{"compound": "AlGaIn₂Sb₄", "space_group": "P-42m", "method": "PBEsol", "remark": "without LO-TO splitting", "ω_max(Γ) [1/cm]": 298}
{"compound": "B4 OZn", "system": "at 2.5 GPa", "lab value": "OZn (P63mc): highest zone-centre phonon = 552 cm⁻¹ (the silent B1 mode, at 10 K, by inelastic neutron scattering, on a single crystal)", "method": "PBEsol", "remark": "without LO-TO splitting", "ω_max(Γ) [1/cm]": 544}
{"compound": "anatase O₂Ti", "space_group": "I4₁/amd", "system": "at 4.5 GPa", "lab value": "O2Ti (anatase, I41/amd) at ambient pressure: highest zone-centre phonon = 639 cm⁻¹ (powder, Raman)", "method": "Buckingham (force field)", "remark": "without LO-TO splitting", "ω_max(Γ) [1/cm]": 858}
{"compound": "NaBr", "space_group": "Cmcm", "lab value": "NaBr (Fm-3m): highest zone-centre phonon = 135 cm⁻¹ (film, far-infrared transmission)", "method": "PBEsol", "remark": "without LO-TO splitting", "ω_max(Γ) [1/cm]": 163}
{"compound": "AlH3", "space_group": "R-3c", "system": "at 6 GPa", "method": "PBEsol", "remark": "without LO-TO splitting", "ω_max(Γ) [1/cm]": 1973}
{"compound": "HfN₄V₃", "space_group": "P4/mmm", "method": "r2SCAN", "remark": "without LO-TO splitting", "ω_max(Γ) [1/cm]": 658}
{"compound": "LaRbS₂", "space_group": "R-3m", "method": "PET-OMAD-S (machine-learned potential)", "remark": "without LO-TO splitting", "ω_max(Γ) [1/cm]": 202}
{"compound": "α-Ti", "space_group": "P63/mmc", "system": "-2.4% biaxial strain in the (0001) plane, other dimensions held", "method": "SevenNet-l3i5 (machine-learned potential)", "remark": "without LO-TO splitting", "ω_max(Γ) [1/cm]": 103}
{"compound": "TeY", "space_group": "P-6m2", "method": "PET-OMat-S (machine-learned potential)", "remark": "without LO-TO splitting", "ω_max(Γ) [1/cm]": 170}
{"compound": "Cu₃S₄Ta", "space_group": "I-42m", "lab value": "Cu3S4Ta (P-43m): highest zone-centre phonon = 413 cm⁻¹ (nanostructure, Raman)", "method": "PET-MAD-S 1.6 (machine-learned potential)", "remark": "without LO-TO splitting", "ω_max(Γ) [1/cm]": 394}
{"compound": "rock-salt SeZn", "lab value": "SeZn (zincblende, F-43m): highest zone-centre phonon = 207 cm⁻¹ (Raman scattering)", "method": "PBEsol", "remark": "without LO-TO splitting", "ω_max(Γ) [1/cm]": 85}
{"compound": "Ni2Si", "space_group": "I4/mmm", "method": "PBEsol", "remark": "without LO-TO splitting", "ω_max(Γ) [1/cm]": 416}
{"compound": "HfN₃TiZr", "space_group": "I4mm", "method": "PET-OMat-S (machine-learned potential)", "remark": "without LO-TO splitting", "ω_max(Γ) [1/cm]": 597}
{"compound": "Li₂NaSb", "space_group": "Fm-3m", "method": "PBEsol", "remark": "without LO-TO splitting", "ω_max(Γ) [1/cm]": 302}
{"compound": "Ca₂Sb", "space_group": "I4/mmm", "method": "PBEsol", "remark": "without LO-TO splitting", "ω_max(Γ) [1/cm]": 224}
{"compound": "B2 IrAl", "space_group": "Pm-3m", "system": "-0.5% biaxial strain in the (001) plane", "method": "PBEsol", "remark": "without LO-TO splitting", "ω_max(Γ) [1/cm]": 296}
{"compound": "KLiTe", "space_group": "P4/nmm", "system": "+1% uniaxial strain along [001]", "method": "PBEsol", "remark": "without LO-TO splitting", "ω_max(Γ) [1/cm]": 337}
{"compound": "Mo₃W", "space_group": "P2/m", "method": "r2SCAN", "remark": "without LO-TO splitting", "ω_max(Γ) [1/cm]": 265}
{"compound": "AlAs₂In₂N", "space_group": "I-4m2", "method": "PET-OMAD-S (machine-learned potential)", "remark": "without LO-TO splitting", "ω_max(Γ) [1/cm]": 420}
{"compound": "wurtzite MgSe", "space_group": "P6₃mc", "method": "PET-OMAD-S (machine-learned potential)", "remark": "without LO-TO splitting", "ω_max(Γ) [1/cm]": 285}
{"compound": "C14 Os₂Y", "space_group": "P6₃/mmc", "method": "PBEsol", "remark": "without LO-TO splitting", "ω_max(Γ) [1/cm]": 219}
{"compound": "TiNbRu2", "space_group": "P4/mmm", "method": "PBEsol", "remark": "without LO-TO splitting", "ω_max(Γ) [1/cm]": 295}
{"compound": "HfMoN₂", "space_group": "P-6m2", "method": "SevenNet-l3i5 (machine-learned potential)", "remark": "without LO-TO splitting", "ω_max(Γ) [1/cm]": 695}
{"compound": "Cu₂O", "space_group": "Pn-3m", "lab value": "highest zone-centre phonon = 605 cm⁻¹ (cuprite, single crystal, infrared reflectance with Kramers-Kronig transformation)", "method": "PBEsol", "remark": "without LO-TO splitting", "ω_max(Γ) [1/cm]": 654}
{"compound": "NaNO2", "space_group": "Imm2", "lab value": "highest zone-centre phonon = 1320 cm⁻¹ (ferroelectric, 298 K, nu1 internal mode, A1; only TO frequencies listed)", "method": "PBEsol", "remark": "without LO-TO splitting", "ω_max(Γ) [1/cm]": 1343}
{"compound": "HfN₃Ti₂", "space_group": "I4/mmm", "method": "PBEsol", "remark": "without LO-TO splitting", "ω_max(Γ) [1/cm]": 622}
{"compound": "cooperite (PtS)", "system": "-1.5% biaxial strain in the (001) plane", "method": "PBEsol", "remark": "without LO-TO splitting", "ω_max(Γ) [1/cm]": 478}
{"compound": "MoRuTi₂", "space_group": "P4/mmm", "method": "PBEsol", "remark": "without LO-TO splitting", "ω_max(Γ) [1/cm]": 331}
{"compound": "PtRu₃", "space_group": "P-6m2", "method": "PET-OMAD-S (machine-learned potential)", "remark": "without LO-TO splitting", "ω_max(Γ) [1/cm]": 272}
{"compound": "tetragonal BaO₂", "system": "at 7.5 GPa", "lab value": "BaO2 (I4/mmm) at ambient pressure: highest zone-centre phonon = 843 cm⁻¹ (powder, Raman)", "method": "PBEsol", "remark": "without LO-TO splitting", "ω_max(Γ) [1/cm]": 943}
{"compound": "half-Heusler NiSbSc", "space_group": "F-43m", "system": "-1.2% uniaxial strain along [001]", "method": "PBEsol", "remark": "without LO-TO splitting", "ω_max(Γ) [1/cm]": 257}
{"compound": "Ge₂TaZr", "space_group": "R-3m", "method": "PBE", "remark": "without LO-TO splitting", "ω_max(Γ) [1/cm]": 245}